Q: What does r2SCAN give for Al2CNTa4 (P-3m1, #164)?
A: The D(E) averaged from about 0.4 eV below to about 0.4 eV above EF is 0.280 states/eV per atom.

Q: What does PBEsol give for Ni4S4V (I-42m, #121)?
A: The D(E) averaged from about 0.2 eV below to about 0.2 eV above EF is 0.999 states/eV per atom, the GH is 42.46 GPa, the Hill-averaged Young's modulus is 115.0 GPa, the c11 is 183.0 GPa, the c12 is 102.1 GPa and the c13 is 109.9 GPa.

Task: estimate the HSE06 result for TeV (Cmcm, #63) ((001)-plane biaxial strain: -2%).
Answer: calculated band gap Eg 0.66 eV

Task: estimate the HSE06+BSE result for cubic F6K3Sc.
Answer: binding energy of the first direct exciton 2.586 eV, first bright exciton energy EX 5.984 eV, E_onset (α = 10 μm⁻¹) 6.453 eV, R(589 nm) 3.722 % and RI at 589 nm 1.478

Task: estimate the r2SCAN result for CoN2O8Sr2 (C2/m, #12) (pressure: 2 GPa).
Answer: magnetic moment 0.23 Bohr magnetons per atom

Task: estimate the PBEsol result for CoPt2Sc3 (P4/mmm, #123) ((001) in-plane biaxial strain of +1.5%, no out-of-plane cell relaxation) (remark: doubtful).
Answer: spin polarization around the Fermi energy -4.59 % and highest spin moment of any atom 0.656 μ_B

Task: estimate the LDA result for BaPbCl (R-3m) (remark: doubtful: it includes the strain energy of another functional's geometry).
Answer: E_f -1.61 eV atom⁻¹

Task: estimate the LDA result for Fe2GeSbZr2 (I-42d, #122) (non-spin-polarized) (remark: doubtful: it includes the strain energy of another functional's geometry).
Answer: ΔE relative to the FM-initialized calculation -90.49 meV per Fe atom

Q: What does AM05 give for Sc4SiGeTe2 (P2/m)?
A: The D(E) averaged from about 0.2 eV below to about 0.2 eV above EF is 0.200 states/eV per atom.

Q: What does PET-OMat-S (machine-learned potential) give for L12 Co3Ti (uniaxial [111] strain of +1.5%)?
A: The mean atomic volume is 11.5 Å³/atom.
In experiments on unstrained Co3Ti (Pm-3m), the volume is 11.80 Å³/atom (diffraction).

Q: What does LDA give for hexagonal La2O2S (P-3m1) (+4.5% biaxial strain in the (0001) plane) (remark: without LO-TO splitting)?
A: The maximum zone-center phonon frequency (no LO-TO splitting) is 438 cm⁻¹.

Q: What does PBEsol give for Np2Te5 (P42/nmc, #137) (uniaxial [110] strain of +1%) (remark: doubtful: the k-mesh, or the interpolation on it, may be too coarse)?
A: The highest spin moment of any atom is 3.442 μ_B.